BiSbSeTe2 (No. 160), 2D form, thickness of 2 layers
functional: HSE06
remark: doubtful
electron affinity χ: 4.1 eV

SrZn2AsSb (P3m1)
functional: MACE-MPA-0 (machine-learned potential)
isotropic shear modulus μ (Hill approximation): 18.37 GPa
isotropic Young's modulus in the Voigt–Reuss–Hill (VRH) scheme: 48.83 GPa
C11: 83.53 GPa
C12: 30.80 GPa
C13: 31.21 GPa
C33: 74.53 GPa

Mo2SSeTe2 (No. 156)
functional: PBE+D3(BJ)
cell parameter a: 3.348 Å
cell length c: 13.05 Å

Ag-Mg compound AgMg3 (No. 194), (0001) surface, thickness t = 7.3 Å
functional: SevenNet-l3i5 (machine-learned potential)
surface formation energy: 0.5 J/m2

Ge2SSe (No. 11), 2D form, thickness 1 layer
functional: rev-vdW-DF2
average distance from each atom to its closest neighbor: 2.468 Å
distance between the outermost atomic planes: 2.504 Å
cell parameter a: 3.830 Å
b: 4.291 Å

C (No. 141), substitutional B (B_C), 1.85% B-doped, under -1% (001) epitaxial strain
functional: PBEsol
cell parameter a: 2.490 Å
cell length c: 3.569 Å
avg. dopant–NN distance (4 neighbors): 1.570 Å
atomic volume change ΔΩ/Ω0: 0.275 %

KVH3 (potassium vanadium hydride) (No. 221), vanadium-site Cr (Cr_V), 1/8 substitution
functional: PBEsol
net μ_spin per cell: 1 μB
max. atomic spin moment ms: 3.338 μB

Hf-Au-Zn compound Hf4AuZn (No. 12), (100) surface, thickness t = 17.0 Å
functional: PBEsol
near-Fermi-level density of states (DOS, window half-width ≈ 0.2 eV): 1.138 states/eV per atom

Ta-Ti-Ru compound TaTiRu2 (No. 123), (110) surface, thickness t = 6.6 Å
functional: PET-OMat-S (machine-learned potential)
surface formation energy: 2.3 J/m2

NbS (niobium sulfide) (No. 187)
functional: PBEsol
near-Fermi-level density of states (DOS, window half-width ≈ 0.4 eV): 0.578 states/eV per atom

SiO2 (No. 33)
functional: PBEsol
atomic volume: 15 Å3/atom
measured: SiO2 (P3121): volume 12.58 Å³/atom (diffraction)

NbMoW2Te8 (niobium molybdenum tungsten telluride) (No. 6)
functional: LDA
remark: doubtful: it includes the strain energy of another functional's geometry
energy of mixing ΔE_mix (reference states: NbW3Te8 and NbMo3Te8, both in space group Pm): 0.529 meV per atom

orthorhombic Sr2Si (Pnma), (010) surface, 10.3 Å film
functional: PBEsol
remark: doubtful: it includes the strain energy of another functional's geometry
surface formation energy: 0.6 J/m2

chalcopyrite-type ZnGeP2
functional: PBE0
theoretical widest band gap in the vicinity of the Fermi level: 2.579 eV
theoretical ε(lowest unoccupied) − ε(highest occupied): 2.579 eV
measured: band gap 2.2 eV (chalcopyrite, 298 K)

PbGe (lead germanide) (No. 216), (110) surface, thickness t = 11.4 Å
functional: PBE
average distance from each atom to its closest neighbor: 2.777 Å
slab thickness between the outermost nuclei: 9.775 Å
separation of the closest pair of atoms: 2.751 Å

LiCa2Mg2B3N6 (Fmmm)
functional: r2SCAN
direction-averaged optical dielectric constant: 4.217
static refractive index n(0) averaged over directions: 2.054